First-principles data

Task: estimate the PET-MAD-S 1.6 (machine-learned potential) result for ordered CsCd₀.₅Zn₀.₅F₃ (space group Fm3̄m).
Answer: volume 16.3 Å³/atom

Task: estimate the CAM-B3LYP result for Ag1 Al1 In4 Se8 (space group P4̄2m).
Answer: computed smallest direct gap 4.017 eV

Measurements on unstrained HfO2 (P21/c) find a volume of 11.53 Å³/atom (diffraction).
Q: What does PET-OMat-S (machine-learned potential) give for baddeleyite-type HfO₂ (-1% biaxial strain in the (010) plane)?
A: The volume is 11.5 Å³/atom.

Experimentally, N1 Nb1 (Fm-3m) has a volume of 10.50 Å³/atom (diffraction).
Task: estimate the optB88-vdW result for N1 Nb1 (space group R3m).
Answer: volume 10.9 Å³/atom